carlfriesite (CaTe3O8): calculated and measured properties

Volume. Calculations give 13.48 Å³/atom with r²SCAN, 13.17 Å³/atom with r2SCAN+rVV10 and 13.64 Å³/atom with HSE. In the lab it is 13.37 Å³/atom (diffraction).

Density. Calculations give 5.79 g/cm³ with r2SCAN+rVV10, 5.59 g/cm³ with HSE and 5.65 g/cm³ with r²SCAN. In the lab it is 5.699 g/cm³ (carlfriesite, calculated from cell, X-ray).